Simulation summary

| formula | symmetry | method | remark | result | measured |
|---|---|---|---|---|---|
| silver chloride | No. 160 | DFT-HSE06 | - | calculated least direct gap 1.31 eV | AgCl (Fm-3m): smallest direct gap 5.1 eV (roughly, at an unstated temperature, from the absorption edge) |
| Sr2LuNbO6 | I4/m | DFT-HSE06 | - | calculated least direct gap 4.91 eV | - |
| Ca₃MoO₆ | No. 148 | DFT-r2SCAN | - | calculated least direct gap 2.99 eV | - |
| Na2HgSnS4 | P-1 | DFT-r2SCAN | - | calculated least direct gap 1.06 eV | - |
| manganese selenite | No. 62 | DFT-r2SCAN | - | calculated least direct gap 3.01 eV | - |
| Na₂PtSe₂ | No. 36 | DFT-HSE06 | - | calculated least direct gap 2.42 eV | - |
| beryllium chromate | No. 82 | DFT-HSE06 | - | calculated least direct gap 4.00 eV | - |
| RbNaMoO₄ | No. 9 | r2SCANh | - | calculated least direct gap 6.17 eV; density 3.12 g/cm³; energy above competing phases 50 meV/atom | - |
| rhombohedral silver bismuth selenide | - | DFT-HSE06 | - | calculated least direct gap 1.40 eV | - |
| Hg₇O₆Cl₂ | No. 5 | r2SCAN+D4 | - | calculated least direct gap 1.83 eV | - |
| BaSm₂ZnO₅ | No. 62 | DFT-HSE06 | 4f levels left out | calculated least direct gap 4.58 eV | - |
| K₃TaTe₄ | No. 217 | DFT-HSE06 | - | calculated least direct gap 1.86 eV | - |
| K₂TiAt₂I₄ | No. 128 | r2SCAN+rVV10 | - | calculated least direct gap 1.03 eV | - |
| NaSr2IO6 | P21/c | DFT-HSE06 | - | calculated least direct gap 4.84 eV | - |
| lithium hydroxide | No. 129 | rev-vdW-DF2 | - | calculated least direct gap 4.11 eV | - |
| NaBeSb | No. 194 | r2SCAN+rVV10 | - | calculated least direct gap 1.92 eV | - |
| tetragonal LiErO₂ | - | DFT-PBE | 4f levels left out | calculated least direct gap 4.20 eV | - |
| Ca₂SeI₂ | No. 164 | DFT-HSE06 | - | calculated least direct gap 4.52 eV | - |
| La₂InTe₄Cl | No. 55 | DFT-HSE06 | - | calculated least direct gap 0.85 eV | - |
| CuFe₃O₅F | No. 7 | DFT-r2SCAN | - | calculated least direct gap 1.30 eV | - |
| RbAlSiS₄ | No. 82 | DFT-HSE06 | - | calculated least direct gap 4.83 eV | - |
| LaHBr₂ | No. 194 | DFT-HSE06 | - | calculated least direct gap 4.90 eV | - |
| ZrTiSe₄ | No. 10 | HSE06+D3 | - | calculated least direct gap 0.37 eV; density 5.71 g/cm³; energy above competing phases 20 meV/atom | - |
| Li₂SiS₃ | No. 36 | r2SCANh | - | calculated least direct gap 4.35 eV; density 1.96 g/cm³; energy above competing phases -8 meV/atom | density 1.97 g/cm³ (equilibrium orthorhombic, calculated from lattice parameters) |
| Na2LiPS4 | I-42m | DFT-HSE06 | - | calculated least direct gap 3.48 eV; density 2.20 g/cm³; energy above competing phases 24 meV/atom | - |
| orthorhombic cesium tin bromide | No. 62 | HSEsol | - | calculated least direct gap 1.04 eV; calculated band gap with spin-orbit coupling 0.73 eV; density 4.32 g/cm³; energy above competing phases -8 meV/atom | - |
| RbSb₂O₅F | No. 119 | DFT-HSE06 | - | calculated least direct gap 3.32 eV | - |
| CaMg₃(CO₃)₄ | No. 155 | DFT-HSE06 | - | calculated least direct gap 7.04 eV | - |
| TlSe-type TlInS2 | I4/mcm | r2SCANh | - | calculated least direct gap 1.69 eV; density 6.11 g/cm³; energy above competing phases 13 meV/atom | TlInS2 (monoclinic layered, C2/c): smallest direct gap 2.28 eV (300 K, optical measurements) |
| Rb₂LuCl₅ | No. 12 | DFT-PBE | - | calculated least direct gap 5.17 eV | - |
| BOF | P63 | DFT-HSE06 | - | calculated least direct gap 11.18 eV | - |
| ThNH | No. 216 | DFT-r2SCAN | - | calculated least direct gap 3.48 eV | - |